DFT results

## NbW2Mo3 (Cmm2), biaxial ε∥ = +3%, (010) plane
PET-MAD-S 1.6 (machine-learned potential) results
volume: 16.8 Å³ per atom

## MgCd2ZnTe4 (Pm), P = 4.5 GPa
GLLB-SC results
calculated band gap: 2.10 eV

## ZrSn3S7Se (P3m1)
PBE+D3(BJ) results
density: 4.559 g/cm³
mean distance to the nearest neighbour: 2.586 Å
lattice constant a: 3.673 Å
lattice constant c: 23.41 Å
mean distance from the Zr site to its 6 nearest neighbours: 2.618 Å

## silica (I4/mmm), P = 3 GPa
PBE+D3 results
mean electron effective mass: 1.12 electron masses
expt.: SiO2 (amorphous): electron mass = 0.5 m_e (film, tunnelling effective mass, thermally grown thin oxide, Fowler-Nordheim tunnelling)

## Fe3Sn (P63/mmc), without spin polarization
PW91 results
remark: doubtful: it includes the strain energy of another functional's geometry
energy relative to the ferromagnetic start: 452.5 meV per Fe atom

## InAlN2 (R3m)
RPBE results
volume: 13.6 Å³ per atom

## Pd5CuSn6 (P-3m1), in the unit cell of Au5CuSn6
MS2 results
calculated band gap: 0.00 eV

## cubic perovskite PbSnO3 (Pm-3m)
GGA-PBE results
remark: doubtful
hole mass (harmonic mean over directions): 1.649 m_e

## Sc3InN4 (C2/m), +1.6% biaxial strain in the (100) plane
GGA-PBE results
hole mass (harmonic mean over directions): 0.564 m_e
energy relative to the unstrained cell: 7.762 meV/atom
mean in-plane stress, positive in tension: 6.572 GPa

## PtNiTe2 (P-3m1), ε_[1-100] = +0.75%, uniaxial
GGA-PBE results
lattice constant a: 4.181 Å
lattice constant c: 5.414 Å
density: 10.38 g/cm³
mean distance to the nearest neighbour: 2.707 Å
shortest distance from Te to its first shell of neighbours: 2.707 Å
longest distance from Te to its first shell of neighbours: 2.809 Å

## NaAg2PS4 (P-42c)
r²SCAN results
hole mass (harmonic mean over directions): 1.053 m_e

## MnRuP2 (P21/m)
rev-vdW-DF2 results
volume: 12.4 Å³ per atom

## SrZrPd2Bi2 (R3m), ε_[1-100] = +0.5%, uniaxial
PET-OMAD-S (machine-learned potential) results
energy relative to the unstrained cell: 0.185 meV/atom
uniaxial stress, positive in tension: 0.467 GPa

## calcite-type gallium borate (R-3c), biaxial ε∥ = +1%, (0001) plane
MACE-MPA-0 (machine-learned potential) results
energy relative to the unstrained cell: 2.616 meV/atom
mean in-plane stress, positive in tension: 4.599 GPa

## NiMn (P4/mmm), ε_[001] = -0.75%, uniaxial
GGA-PBEsol results
mean transverse strain: 0.335 %

## Ca6PAs3 (R-3m)
LDA results
volume: 30.2 Å³ per atom

## HfWN2 (P-6), biaxial ε∥ = +1.5%, (0001) plane
GGA-PBEsol results
density of states within about 0.4 eV of the Fermi level: 0.162 states/eV per atom
energy relative to the unstrained cell: 10.01 meV/atom
mean in-plane stress, positive in tension: 9.325 GPa

## rhombohedral potassium niobate
PET-OMat-S (machine-learned potential) results
volume: 13.7 Å³ per atom
expt.: KNbO3 (P4mm): volume = 12.98 Å³/atom (diffraction)

## rutile zinc fluoride (P42/mnm)
AM05 results
mean electronic relative permittivity: 2.540
long-wavelength refractive index (mean over directions): 1.594
birefringence (extraordinary less ordinary index): 0.033
expt.: refractive index = 1.497 (rutile, single crystal)

## Ti4TaN5 (Immm)
vdW-DF2 results
volume: 10.5 Å³ per atom

## Ti2InN (P63/mmc), at 12 GPa
PW91 results
density of states within about 0.2 eV of the Fermi level: 0.463 states/eV per atom

## zinc-blende ZnTe
PET-MAD-S 1.6 (machine-learned potential) results
formation energy: -0.60 eV per atom
expt.: formation enthalpy = -119.3 kJ/mol (298 K)

## Cd5HgSe6 (P-3m1), in the unit cell of Cd5HgS6
LDA results
remark: doubtful
density of states within about 0.4 eV of the Fermi level: 0.226 states/eV per atom

## fct iron platinum, P = 20 GPa
CHGNet 0.3.0 (machine-learned potential) results
volume: 12.1 Å³ per atom
expt.: FePt (P4/mmm) at ambient pressure: volume = 13.70 Å³/atom (diffraction)

## ReMoO6 (Cmmm), biaxial ε∥ = -0.75%, (100) plane
GGA-PBE results
volume: 14.8 Å³ per atom

## Sr3FeWO7 (I4mm), shear strain of +3.6% between the [001] and [110] directions
GGA-PBE results
mean distance to the nearest neighbour: 2.097 Å
shortest distance from O to its first shell of neighbours: 1.872 Å
longest distance from O to its first shell of neighbours: 2.044 Å

## GeBiSbSe4 (I-4m2)
LDA results
lowest optical phonon at the zone centre (negative if imaginary): -125.7 cm⁻¹

## LaZnFeO4 (R3m)
GGA-PBEsol results
formation energy: -2.05 eV per atom

## B2NP (R3m)
r²SCAN results
mean electron effective mass: 0.40 electron masses

## LaPt5 (P6/mmm), ε_[1-100] = -1.6%, uniaxial
r²SCAN results
energy relative to the unstrained cell: 2.970 meV/atom
uniaxial stress, positive in tension: -3.254 GPa

## W2TiRuO8 (P2/m), biaxial ε∥ = +1%, (001) plane
GGA-PBEsol results
density of states within about 0.4 eV of the Fermi level: 0.444 states/eV per atom
energy relative to the unstrained cell: 1.676 meV/atom
mean in-plane stress, positive in tension: 2.501 GPa

## BiSbTe3 (P21/m)
PBE+D3(BJ) results
formation energy: -0.18 eV per atom